Simulation summary

zirconium tetraiodide (ZrI4) [P-43m], +2% isotropic strain within the (001) plane by rev-vdW-DF2 -> strain energy per atom 1.278 meV atom⁻¹, mean in-plane stress σ_∥ (positive = tensile) 0.221 GPa
ordered Na0.8Li0.2H [I4/mmm] by r2SCAN meta-GGA -> mean atomic volume 12.8 Å³ per atom
titanium(III) oxyfluoride (TiOF) [R-3m], -1% isotropic strain within the (0001) plane by SCAN -> magnetic moment per atom 0.33 μ_B/atom
ZnSnO3 [R3m], -1.2% biaxial strain in the (0001) plane by DFT-LDA -> calculated energy band gap 0.00 eV [experimental value: unstrained ZnSnO3 (R-3): optical gap 3.7 eV (at an unstated temperature, by optical absorption)]
Nb3Ru2Al7 [Fmmm], -1% biaxial strain in the (100) plane by DFT (PBEsol) -> D(E) averaged from about 0.4 eV below to about 0.4 eV above E_F 0.690 states/eV per atom, strain energy per atom 3.149 meV atom⁻¹, mean in-plane stress σ_∥ (positive = tensile) -3.094 GPa
HfSnO4 [Cmmm], uniaxially strained by -1.2% along [001] by PET-MAD-S 1.6+D3(BJ) (machine-learned potential) -> lowest optical phonon frequency at Γ (imaginary shown as negative) 103.8 cm⁻¹
Cd3PSb [Cmme] by DFT (PBE) -> ρ_calc 5.915 g/cm³, mean nearest-neighbour distance 2.740 Å, cell length a 8.191 Å, b-axis lattice constant 9.900 Å, unit-cell parameter c 6.785 Å, average distance from the Sb site to its 6 nearest neighbors 3.030 Å
Ga6Se7 [P2_1/m] by DFT (PBEsol) -> mean atomic volume 21.1 Å³ per atom
YAl3N4 [Pm] by DFT (PBE) -> hole conductivity effective mass (directional harmonic mean) 1.797 m0
λ-tantalum pentoxide, at 10 GPa by DFT (PBEsol) -> cell length a 6.135 Å, b-axis lattice constant 7.197 Å, unit-cell parameter c 3.721 Å, ρ_calc 8.933 g/cm³, mean nearest-neighbour distance 1.934 Å [experimental value: Ta2O5 (orthorhombic) at ambient pressure: density 8 g/cm³]
ordered Si2.5Ge0.5C2 [Imm2], -0.75% isotropic strain within the (001) plane by DFT (PBEsol) -> D(E) averaged from about 0.2 eV below to about 0.2 eV above E_F 0.098 states/eV per atom, strain energy per atom 1.694 meV atom⁻¹, mean in-plane stress σ_∥ (positive = tensile) -2.619 GPa
ordered WS1.5Te0.5 [Imm2] by MACE-MPA-0+D3(BJ) (machine-learned potential) -> Hill shear modulus 31.60 GPa, E_Hill 80.21 GPa, Voigt-Reuss-Hill Poisson ratio ν_VRH 0.269
InGaNSb [P3m1] by DFT (PBEsol) -> ρ_calc 6.210 g/cm³, mean nearest-neighbour distance 2.183 Å, cell length a 3.876 Å, unit-cell parameter c 6.582 Å, average distance from the N site to its 4 nearest neighbors 2.207 Å
InSbSeTe2 [Imm2] by PET-MAD-S 1.6 (machine-learned potential) -> E_f -0.17 eV/atom
Sr3ZrHf2O9 [P4/mmm] by r²SCAN+rVV10 -> calculated smallest valence-to-conduction band gap at the same k-point 4.364 eV
NbSiO4 [I-4m2] by SCAN -> calculated energy band gap 0.00 eV
Ag5PS4Cl2 [Amm2], -0.8% biaxial strain in the (010) plane by DFT (PBE) -> m_e* 0.23 m0
cubic perovskite lead metastannate by DFT (PBEsol) -> calculated energy band gap 1.40 eV [experimental value: PbSnO3 (Fd-3m): band gap 2.8 eV (powder, UV-vis diffuse reflectance)]
ordered Sn0.5Ge0.125Si0.375 [R3m], +0.5% isotropic strain within the (0001) plane by PET-OMat-S (machine-learned potential) -> strain energy per atom 0.290 meV atom⁻¹, mean in-plane stress σ_∥ (positive = tensile) 0.332 GPa
PbCdTe2 [R3m] by optB88-vdW -> hole conductivity effective mass (directional harmonic mean) 0.352 m0
β-cobalt by SevenNet-0 (machine-learned potential) -> Hill shear modulus 56.43 GPa, E_Hill 146.8 GPa, C11 168.5 GPa, C12 99.45 GPa, C44 78.40 GPa, Voigt-Reuss-Hill Poisson ratio ν_VRH 0.300 [experimental value: Young's modulus 199.7 GPa (β (fcc), 298 K), C11 225 GPa (298 K), C12 160 GPa (298 K), C44 92 GPa (298 K), Poisson's ratio 0.337 (β (fcc), 298 K); Co (P63/mmc): shear modulus 76.532 GPa]
AuAlPI [R3m] by rev-vdW-DF2 -> D(E) averaged from about 0.2 eV below to about 0.2 eV above E_F 0.349 states/eV per atom, mean Fermi speed 4.924 10⁵ m/s
WAl2B2 [Imm2] by DFT (PBE) (remark: doubtful: it includes the strain energy of another functional's geometry) -> E_f 0.12 eV/atom
ordered Mg0.5Zn0.5Bi2O6 [Pm], ε_biax = +1.6% in the (001) plane, all other strains zero by HSE03 -> calculated smallest valence-to-conduction band gap at the same k-point 0.743 eV